First-principles data

According to GGA-PBE, ZnSiO3 [No. 72] (uniaxially strained by +1.2% along [001]) has a distance from Si to its farthest first-shell neighbor of 1.647 Å and an average transverse strain of -0.591 %.
At the SevenNet-l3i5 (machine-learned potential) level, TaNiAl2 [I4/mmm] shows a V/N of 15.1 Å^3/atom.
According to MACE-MPA-0 (machine-learned potential), ordered Ca2Sb0.5As0.5 [No. 107] has a single-crystal elastic constant C44 of 24.49 GPa, a Poisson's ratio νH in the Hill approximation of 0.188, a polycrystalline P-wave velocity of 4.555 km s⁻¹, an aggregate shear-wave velocity VS of 2.824 km s⁻¹ and a θD^el of 298.6 K.
According to LDA, a two-dimensional crystal of GeSc2Se4 (under an in-plane biaxial strain of +1.5%) has a total energy per atom referenced to zero strain of 3.511 meV per atom and a mean in-plane 2D stress (positive = tensile) of 2.218 N/m.
According to GGA-PBEsol, Ag2I3 (silver iodide) [No. 167] has a near-Fermi-level density of states (DOS, window half-width ≈ 0.2 eV) of 1.011 states/eV per atom.
According to GGA-PBEsol, arsenopyrite FeAsS has a V/N of 13.9 Å^3/atom. As measured, it has a volume of 14.62 Å³/atom (diffraction).
According to GGA-PBE, ZrTaC2 (zirconium tantalum carbide) [No. 123] ((001) plane strained biaxially by -1.6%) has a relative change in the (001) interplanar spacing of 0.651 %.
At the r2SCAN+D4 level, AlCu intermetallic [No. 2] (uniaxially strained by +2% along [001], zero transverse strain) shows a near-Fermi-level density of states (DOS, window half-width ≈ 0.2 eV) of 0.208 states/eV per atom.
According to WC, SrCaTa2O6 (strontium calcium tantalum oxide) [No. 121] has a near-Fermi-level density of states (DOS, window half-width ≈ 0.2 eV) of 0.273 states/eV per atom.
According to PW91, AuCu3Sn4 intermetallic [No. 12] ([010]–[100] shear strain: +3%) has a near-Fermi-level density of states (DOS, window half-width ≈ 0.2 eV) of 0.336 states/eV per atom, a total energy per atom referenced to zero strain of 2.325 meV per atom and a stress in shear of 1.229 GPa.
According to r2SCAN+rVV10, AgCu2In intermetallic [No. 216] has a near-Fermi-level density of states (DOS, window half-width ≈ 0.2 eV) of 0.254 states/eV per atom and a mean Fermi speed of 13.48 10⁵ m/s.
At the GGA-PBEsol level, AlSb [F-43m] shows a length of lattice vector a of 6.169 Å, a calculated density of 4.209 g/cm³ and a mean nearest-neighbour (NN) spacing of 2.671 Å. Experiment gives it a = 6.13 Å (single crystal, 300 K) and a density of 4.28 g/cm³.
According to PBE0@PBE, B1 MgS has a calculated band gap of 4.54 eV.
At the PBE+U level, Cs3LaV2O8 (cesium lanthanum vanadium oxide) [No. 11] shows a largest local spin magnetic moment μ_spin of 0.000 μ_B.
At the GGA-PBEsol level, Fe3Co2Ni7 [Pmm2] (+3.6% biaxial strain in the (001) plane, other dimensions held) shows a mean nearest-neighbour (NN) spacing of 2.495 Å, a shortest Fe–neighbor distance in the first coordination shell of 2.478 Å and a distance from Fe to its farthest first-shell neighbor of 2.553 Å.
According to PET-MAD-S 1.6 (machine-learned potential), ordered Ge0.75Si0.25 [No. 156] (uniaxially strained by -0.5% along [0001]) has a total energy per atom referenced to zero strain of 0.255 meV per atom and a uniaxial stress (+ tensile, − compressive) of -0.751 GPa.
At the rev-vdW-DF2 level, WVS2Te2 [P-6m2] (on the lattice of WMoS2Te2) shows a net magnetization of 0.16 μB per atom.
According to GGA-PBEsol, In5Sn intermetallic [No. 155] (biaxially strained by +2% in the (0001) plane, cell otherwise fixed) (remark: doubtful: the k-mesh, or the interpolation on it, may be too coarse) has a near-Fermi-level density of states (DOS, window half-width ≈ 0.2 eV) of 0.501 states/eV per atom.
At the GGA-PBEsol level, a sheet of Mo2ReS5Se (+2% uniaxial strain along a shortest lattice vector, other dimensions held) (remark: doubtful) shows a work function of 4.37 eV.
At the GW (G0W0@LDA) level, AlN (aluminum nitride) (uniaxially strained by +0.8% along [11-20]) shows a calculated Eg^dir of 5.784 eV. Experimentally, unstrained AlN (hexagonal, P63mc) has a band gap of 5.9 eV (293 K).
According to r²SCAN, BaSrPCl [No. 123] has a ΔHf of -1.88 eV atom⁻¹.
At the optB88-vdW level, ZnSnAs2 (zinc tin arsenide) [No. 115] shows a lowest ω_opt(Γ) (< 0 if imaginary) of 65.02 1/cm.
According to GGA-PBEsol, Cr3ReSi4 (chromium rhenium silicide) [No. 146] has a near-Fermi-level density of states (DOS, window half-width ≈ 0.2 eV) of 0.966 states/eV per atom and a degree of spin polarisation around EF of 3.15 %.
According to HSE06@PBE, AlInO3 (aluminum indium oxide) [No. 161] ((0001) plane strained biaxially by -1.6%) has a calculated Eg^dir of 4.188 eV.
According to GGA-PBE, CaPb3 intermetallic [No. 221] (with the lattice vectors of LaPb3) (remark: doubtful) has a near-Fermi-level density of states (DOS, window half-width ≈ 0.2 eV) of 0.387 states/eV per atom and a mean Fermi speed of 4.783 10⁵ m/s.
According to MACE-MPA-0 (machine-learned potential), ThAu intermetallic [No. 63] has a V/N of 26.4 Å^3/atom.
At the GGA-PBEsol level, MgHgZnTe3 [Pm] shows a calculated density of 5.853 g/cm³ and a mean nearest-neighbour (NN) spacing of 2.709 Å.
According to GGA-PBE, In3Sc2AlN6 (indium scandium aluminum nitride) [No. 157] has a V/N of 14.7 Å^3/atom.
According to MACE-MPA-0 (machine-learned potential), SrZrFe4 intermetallic [No. 216] (under 8 GPa pressure) has a V/N of 15.2 Å^3/atom.
According to non-SCC DFTB (tight binding), alpha-quartz SiO2 [P3121] (-2% biaxial strain in the (0001) plane) has a lowest ω_opt(Γ) (< 0 if imaginary) of 120.2 1/cm.
At the GGA-PBEsol level, Co6PtNi intermetallic [No. 187] (uniaxially strained by -0.8% along [0001]) shows a length of lattice vector a of 5.041 Å, a unit-cell edge length c of 3.999 Å, a calculated density of 11.46 g/cm³, a mean nearest-neighbour (NN) spacing of 2.440 Å, a shortest Pt–neighbor distance in the first coordination shell of 2.518 Å and a distance from Pt to its farthest first-shell neighbor of 2.521 Å.
According to HSE06@PBE, ordered Al0.75Ga0.25N [No. 156] has a calculated band gap of 4.45 eV. Experiment gives Al0.75Ga0.25N (alloy, wurtzite, P63mc) a band gap of 5.25 eV (film, 300 K, deep-UV photoluminescence).